First-principles data

| Compound | Symmetry | Case | Functional | Remark | Top optical phonon [cm-1] | measured |
|---|---|---|---|---|---|---|
| tetragonal MgTeO₄ | No. 82 | same cell size and shape as MgSeO₄ | r²SCAN | without LO-TO splitting | 848 | - |
| orthorhombic PtAu | No. 51 | - | PET-OMAD-S (machine-learned potential) | without LO-TO splitting | 176 | - |
| tetragonal MgScNS | No. 123 | - | LDA | without LO-TO splitting | 480 | - |
| tetragonal Na₂LiTaS₄ | No. 111 | -2% uniaxial strain parallel to [100] | r²SCAN | without LO-TO splitting | 444 | - |
| orthorhombic RbAg₂Cl₃ | No. 71 | - | r²SCAN | without LO-TO splitting | 221 | - |
| orthorhombic Na₂InGaH₄ | No. 38 | +2.4% uniaxial strain parallel to [001] | PET-OMat-S (machine-learned potential) | without LO-TO splitting | 1580 | - |
| Sc2PtPd | Fm-3m | - | SG4 | without LO-TO splitting | 254 | - |
| SrS2 | Immm | - | MACE-MPA-0 (machine-learned potential) | without LO-TO splitting | 440 | SrS2 (C2/c): highest zone-centre phonon = 474 cm⁻¹ (nanostructure, Raman) |
| monoclinic BiSbTe₂Cl₂ | No. 6 | - | rVV10 | without LO-TO splitting | 174 | - |
| trigonal Na₂LiRhH₆ | No. 164 | under biaxial strain of -0.8% in the (0001) plane | AM05 | without LO-TO splitting | 1901 | - |
| trigonal potassium hexahydridosilicate | - | - | LDA | without LO-TO splitting | 1765 | K2SiH6 (Fm-3m): highest zone-centre phonon = 1739 cm⁻¹ (powder, Raman) |
| rhombohedral lithium hydride | No. 160 | under biaxial strain of -3% in the (0001) plane | r²SCAN | without LO-TO splitting | 1208 | unstrained LiH (Fm-3m): highest zone-centre phonon = 592.4 cm⁻¹ |